DFT results

Compound  Symmetry  Case  Method  Remark  Result  expt.
Ba<sub>3</sub>CoO<sub>6</sub>  C2/m, monoclinic  -  optB86b-vdW  -  density of electronic states g(E) within roughly 0.2 eV on either side of the Fermi level 0.712 states/eV per atom; spin polarisation of the electronic states near the Fermi level -97.58 %; largest local spin magnetic moment μ<sub>spin</sub> 1.495 Bohr magnetons  -
AlGe  Cmc2<sub>1</sub>, orthorhombic  -  r²SCAN  -  enthalpy of formation 0.07 eV/atom  -
RbLi2Sb  Amm2  -  DFT-LDA  -  enthalpy of formation -0.58 eV/atom  -
Mg<sub>2</sub>Sb<sub>2</sub>Se<sub>3</sub>SI<sub>2</sub>  Cm, monoclinic  -  GGA-PBEsol  -  ε(0) 31.7  -
ZrPd<sub>6</sub>Sb  P4/mmm, tetragonal  -  PET-OMAD-S (machine-learned potential)  -  elastic tensor component C<sub>44</sub> 79.64 GPa; Poisson's ratio (Voigt–Reuss–Hill average) 0.318; speed of sound (longitudinal, polycrystalline) 4.711 km/s; transverse sound velocity v<sub>t</sub> of the polycrystalline aggregate 2.432 km/s; Debye temperature Θ<sub>D</sub> from the average sound velocity 323.3 K  -
Na<sub>3</sub>CdH<sub>5</sub>  I4/mcm, tetragonal  -  GGA-PBEsol  -  elastic tensor component C<sub>13</sub> 17.15 GPa; elastic tensor component C<sub>33</sub> 43.23 GPa; elastic tensor component C<sub>44</sub> 19.11 GPa; Poisson's ratio (Voigt–Reuss–Hill average) 0.239; speed of sound (longitudinal, polycrystalline) 4.074 km/s; transverse sound velocity v<sub>t</sub> of the polycrystalline aggregate 2.384 km/s  -
Hf<sub>2</sub>Zr<sub>3</sub>MoN<sub>6</sub>  P-62m, hexagonal  -  DFT-LDA  -  average volume per atom 11.1 Å³ per atom  -
AlBN<sub>2</sub>  P-4m2, tetragonal  -  WC  -  calculated bandgap 2.96 eV  -
Hf<sub>2</sub>Ti<sub>2</sub>As  P-3m1, trigonal  -  r²SCAN  -  enthalpy of formation -0.21 eV/atom  -
SrSeO4  I41/a  -2.25% biaxial strain in the (001) plane  DFT-LDA  -  elastic strain energy 7.925 meV per atom; half-trace of the in-plane stress tensor (compression negative) -4.067 GPa  -
SrSnS2  Pmc21  -  rev-vdW-DF2  doubtful  hole conductivity effective mass (directional harmonic mean) 0.097 m0  -
delafossite LaCuO<sub>2</sub>  -  -  GGA-PBEsol  without LO-TO splitting  highest phonon wavenumber at q = 0 (without LO–TO splitting) 648 1/cm  highest zone-centre phonon = 652 cm⁻¹ (3-layer polytype, powder, Raman)
ScTaN<sub>2</sub>  P6<sub>3</sub>/mmc, hexagonal  -  DFT-LDA  -  average volume per atom 10.3 Å³ per atom  -
SrMn<sub>2</sub>Bi<sub>2</sub>  I4/mmm, tetragonal  at 0.5 GPa  PBEsol+DMFT  -  maximum PM-phase persistent d-shell moment 4.693 Bohr magnetons; largest instantaneous d-shell moment m<sub>inst</sub> 4.729 Bohr magnetons  -
BaRuAs  P4/nmm, tetragonal  -2% (001) biaxial strain  GGA-PBEsol  without LO-TO splitting  highest phonon wavenumber at q = 0 (without LO–TO splitting) 275 1/cm  -
Na<sub>3</sub>Sr<sub>3</sub>AsSb<sub>2</sub>  P-62m, hexagonal  at 1.5 GPa  HSE  -  frequency of the lowest Γ-point optical mode (negative values denote imaginary frequencies) 88.66 1/cm  -